Computed values

* Ba2(NO3)(OH)3 [P-62m]: HSE06 mean atomic volume 13 Å³/atom; vs lab value: volume 13.09 Å³/atom (150 K, diffraction)
* UO3 [P6/mmm]: r2SCAN+U mass per unit volume 8.76 g/cm³, energy above the convex hull of competing phases 166 meV/atom; vs lab value: UO3 (phase not stated): density 7.3 g/cm³
* HfOSe [P4/nmm]: HSE06 calculated energy band gap 1.6 eV
* CuPSe [Pnma]: r2SCANh mean atomic volume 19 Å³/atom
* NaNiFeF7 [Imma]: r2SCAN+U mass per unit volume 3.27 g/cm³, energy above the convex hull of competing phases 57 meV/atom, total DOS at the Fermi energy 0.21 per eV per atom
* YPaO4 [R-3m]: r2SCAN calculated energy band gap 3.6 eV
* Tl2SrTa2O7 [I4/mmm]: r2SCAN+rVV10 mean atomic volume 15 Å³/atom
* V4Os3Si [Im-3m], no spin: r2SCAN formation energy per atom -0.2 eV/atom
* WOCl3 [P42/mnm]: r2SCAN+rVV10 mean atomic volume 22 Å³/atom
* Cs2SbF5 [I4mm]: r2SCAN mass per unit volume 4.19 g/cm³, cohesive energy Ec 3.83 eV/atom
* Na2MgGaF6 [R-3]: r2SCAN+U mass per unit volume 3.40 g/cm³, energy above the convex hull of competing phases 232 meV/atom
* RbLuO2 [R-3m]: HSE06 formation energy per atom -2.7 eV/atom